As measured, MgS (Fm-3m) has a density of 2.66 g/cm³ (calculated from X-ray cell). B4 MgS was studied in DFT-PBEsol, where its lattice constant a equals 4.027 Å, its lattice constant c equals 6.418 Å, its density equals 2.077 g/cm³ and its mean distance to the nearest neighbour equals 2.445 Å.
Measurements on Sb (A7, R-3m) at ambient pressure find a = 4.3, c = 11.24 Å (hexagonal axes). Measurements on Sb (R-3m) at ambient pressure find a density of 6.69 g/cm³ (300 K). rhombohedral Sb (at 1.5 GPa) was studied in DFT-PBEsol, where its lattice constant a equals 4.298 Å, its lattice constant c equals 10.87 Å, its density equals 6.979 g/cm³, its mean distance to the nearest neighbour equals 2.920 Å, its shortest distance from Sb to its first shell of neighbours equals 2.920 Å and its longest distance from Sb to its first shell of neighbours equals 3.239 Å.
Within DFT-PBE, tetragonal Tl2InGaSe4 [I-42m, #121] (+1.5% uniaxial strain along [001]) is found to have a lattice constant a of 8.219 Å, a lattice constant c of 6.865 Å, a density of 6.510 g/cm³, a mean distance to the nearest neighbour of 2.739 Å, a shortest distance from Se to its first shell of neighbours of 2.479 Å and a longest distance from Se to its first shell of neighbours of 2.654 Å.
Experimentally, unstrained NaOH (Cmcm) has a density of 2.03 g/cm³. Within DFT-PBEsol, orthorhombic NaOH [Pbcm, #57] (+1.5% biaxial strain in the (010) plane) is found to have a lattice constant a of 3.137 Å, a lattice constant b of 5.893 Å, a lattice constant c of 6.297 Å, a density of 2.282 g/cm³, a mean distance to the nearest neighbour of 1.445 Å and a shortest distance from H to its first shell of neighbours of 0.989 Å.
Experiment gives Pt5InP (P4/mmm) a = 3.95, c = 6.981 Å (powder, Rietveld refinement). Within DFT-PBE, tetragonal Pt5InP [P4/mmm, #123] is found to have a lattice constant a of 3.995 Å, a lattice constant c of 7.077 Å, a density of 16.48 g/cm³, a mean distance to the nearest neighbour of 2.561 Å, a shortest distance from In to its first shell of neighbours of 2.825 Å and a longest distance from In to its first shell of neighbours of 2.906 Å.
trigonal SnSiGe2 [P3m1, #156] (-3% uniaxial strain along [1-100]) was studied in DFT-PBE, where its lattice constant a equals 4.095 Å, its lattice constant c equals 20.61 Å, its density equals 4.768 g/cm³, its mean distance to the nearest neighbour equals 2.490 Å, its shortest distance from Si to its first shell of neighbours equals 2.419 Å and its longest distance from Si to its first shell of neighbours equals 2.514 Å.
monoclinic Mo4SSe3Te4 [Pm, #6] (-2.4% uniaxial strain along [010]) was studied in r2SCAN+rVV10, where its lattice constant a equals 5.933 Å, its lattice constant b equals 3.326 Å, its lattice constant c equals 13.68 Å, its density equals 7.157 g/cm³, its mean distance to the nearest neighbour equals 2.560 Å and its shortest distance from Se to its first shell of neighbours equals 2.530 Å.
orthorhombic TmCo2Si [Pnma, #62] was studied in DFT-PBE, where its lattice constant a equals 6.783 Å, its lattice constant b equals 6.441 Å and its lattice constant c equals 5.314 Å.